Computed values

Within r2SCAN meta-GGA, orthorhombic Y3Sc2InN6 in Pmm2, No. 25 is found to have a V/N of 13.3 Å³/atom. rhombohedral CdAlAsSe in R3m, No. 160 was studied in HSE06 hybrid DFT, where its V/N equals 25.5 Å³/atom. Within rVV10, monoclinic SrPb2O2Cl2 in C2/m, No. 12 is found to have a V/N of 24.5 Å³/atom. La2Ti3MnB4 in C222 was studied in MACE-MPA-0 (machine-learned potential), where its V/N equals 15.7 Å³/atom. Nb3W3Mo2 in Immm was studied in r2SCAN+D3(BJ)-ATM, where its V/N equals 16.4 Å³/atom. Within HSE06 hybrid DFT, In3GaSe4Te4 in P1 is found to have a V/N of 30.8 Å³/atom. tetragonal Y2Zn2Al in P4/mbm, No. 127 was studied in PET-MAD-S 1.6 (machine-learned potential), where its V/N equals 21.6 Å³/atom. tetragonal Ti3W2Rh in P4/mmm, No. 123 was studied in PET-OMat-S (machine-learned potential), where its V/N equals 15.7 Å³/atom. tetragonal CuGa2PS2 in I-4m2, No. 119 was studied in HSE06 hybrid DFT, where its V/N equals 19.5 Å³/atom. Within r2SCAN meta-GGA, rhombohedral WB2 in R-3m, No. 166 is found to have a V/N of 9.5 Å³/atom. In experiments on WB2 (P6/mmm), the volume is 8.03 Å³/atom (diffraction). Within PET-OMat-S (machine-learned potential), rhombohedral Pt2NiCu5 in R3m, No. 160 is found to have a V/N of 12.9 Å³/atom. Within BEEF-vdW, SnTiNb2S8 in C2 is found to have a V/N of 22.9 Å³/atom. Sr2LaYO8 in Cm was studied in optB88-vdW, where its V/N equals 15.5 Å³/atom. Within DFT (PBEsol), trigonal K2Pb2Ge2O7 in P-3, No. 147 is found to have a V/N of 17.6 Å³/atom. orthorhombic Ti3MoGa2 in Cmmm, No. 65 was studied in r2SCAN meta-GGA, where its V/N equals 15.6 Å³/atom. Within r2SCAN+rVV10, CaCO3 in P-1 is found to have a V/N of 11.7 Å³/atom. When it is measured, the volume is 11.35 Å³/atom (293 K, diffraction).